Calculated properties

AM05 run on zinc-blende CdS in F-43m finished: volume = 25.1 Å³/atom; vs experimental value: volume = 24.81 Å³/atom (diffraction)
PBEsol run on Ir2Sb in No. 225 finished: volume = 18.0 Å³/atom
MS2 run on MgZn2O3 in I4/mmm, -2.25% uniaxial strain along [001] finished: volume = 9.5 Å³/atom
PBE+D3(BJ) run on rutile germanium oxide, +1% biaxial strain in the (001) plane finished: volume = 9.8 Å³/atom; vs experimental value: unstrained GeO2 (P42/mnm): volume = 9.26 Å³/atom (diffraction)
PBEsol run on half-Heusler TiNiSn in F-43m, at 5 GPa finished: volume = 16.3 Å³/atom; vs experimental value: TiNiSn (F-43m) at ambient pressure: volume = 17.47 Å³/atom (diffraction)
SevenNet-l3i5 (machine-learned potential) run on CHf2N in No. 187 finished: volume = 12.3 Å³/atom
PBEsol run on rock-salt lanthanum monotelluride in No. 225 finished: volume = 32.6 Å³/atom; vs experimental value: volume = 33.22 Å³/atom (diffraction)
revPBE run on AsB2N in No. 115, -1.5% uniaxial strain along [110] finished: volume = 9.6 Å³/atom
PBEsol run on rock-salt LaS in Fm-3m, +1% biaxial strain in the (001) plane finished: volume = 24.9 Å³/atom; vs experimental value: unstrained LaS (Fm-3m): volume = 24.24 Å³/atom (diffraction)
PBEsol run on zinc-blende ZnS in F-43m, at 2.5 GPa finished: volume = 18.6 Å³/atom; vs experimental value: ZnS (F-43m) at ambient pressure: volume = 19.09 Å³/atom (diffraction)
PBEsol run on AgInLi2 in No. 216 finished: volume = 16.8 Å³/atom; vs experimental value: volume = 17.74 Å³/atom (diffraction)
WC run on layered lithium cobaltate, -2% biaxial strain in the (10-10) plane finished: volume = 7.7 Å³/atom; vs experimental value: unstrained LiCoO2 (R-3m): volume = 8.06 Å³/atom (diffraction)